Computed values

TPSS gives BrCs3I2 (C2/m, no. 12) a mean electron mass of 0.30 m_e. PBEsol predicts that CCsNS (Pnma, no. 62) ((001) in-plane biaxial strain of +0.5%) has a mean electron mass of 0.88 m_e. LDA predicts that InN5Sc2Y2 (R3m, no. 160) has a mean electron mass of 0.35 m_e. PBE predicts that KLiO8I2 (R-3m) (at 7.5 GPa) has a mean electron mass of 0.36 m_e. PBEsol predicts that Au4LaNaO8 (I-4, no. 82) has a mean electron mass of 1.66 m_e. PBE gives ordered SnSe1.25S0.75 (Cm, no. 8) (ε = +1% along [100], all other strain components zero) a mean electron mass of 0.37 m_e. PBE+D3(BJ) predicts that Sb3ScSeTe5 (Pm, no. 6) has a mean electron mass of 0.24 m_e. AM05 gives F6FeK2Li (P-3m1, no. 164) (remark: doubtful) a mean electron mass of 9.18 m_e. PBEsol predicts that ordered PbZr0.5Ti0.5O3 (Amm2, no. 38) has a mean electron mass of 0.85 m_e. r²SCAN predicts that Cd3Mg4O7 (Imm2, no. 44) (ε = +1% along [010], all other strain components zero) has a mean electron mass of 0.28 m_e. PBEsol gives LuH3O3 (P63) (+3% biaxial strain in the (11-20) plane) a mean electron mass of 0.46 m_e. r2SCAN+D3(BJ) predicts that Al2GaN3 (P3m1, no. 156) (ε_[0001] = +3%, uniaxial) has a mean electron mass of 0.25 m_e. PBE predicts that O4SiZr (Cmmm, no. 65) (under an applied pressure of 3 GPa) has a mean electron mass of 0.59 m_e. PBE gives ordered Ge0.5Si0.5O2 (Imm2, no. 44) a mean electron mass of 0.59 m_e. LAK gives O6SnSr2Ti (Pmm2, no. 25) (remark: doubtful) a mean electron mass of 1.17 m_e. WC predicts that Cu2O (Pn-3m, no. 224) has a mean electron mass of 0.86 m_e. Experiment gives it an electron mass of 0.99 m_e (cuprite). PBE gives cubic perovskite CsCaF3 (Pm-3m) (+1% biaxial strain in the (001) plane) a mean electron mass of 0.46 m_e. PBE predicts that ordered Mg0.5Cd0.5SnO3 (R3, no. 146) ((0001) in-plane biaxial strain of -2%) has a mean electron mass of 0.23 m_e. PBE predicts that Hg6Si2O7 (C2/m) (+1% uniaxial strain along [010]) (remark: doubtful: the k-points may have missed a band edge, or a crossing of bands) has a mean electron mass of 0.51 m_e. PBEsol gives LaYAl2O6 (I-42m) a mean electron mass of 0.64 m_e. PBE predicts that Mg2GeSiO6 (R3) (+0.5% biaxial strain in the (0001) plane) has a mean electron mass of 0.40 m_e. PBE gives ordered Cd0.5Zn0.5Se0.5Te0.5 (P3m1, no. 156) (+2.25% biaxial strain parallel to (11-20), zero out-of-plane strain) a mean electron mass of 0.06 m_e. LDA predicts that BIn2N4Sc (P3m1, no. 156) has a mean electron mass of 0.16 m_e. PBEsol predicts that GeSi3O8 (C2/m) (+0.5% biaxial strain in the (001) plane) has a mean electron mass of 0.44 m_e.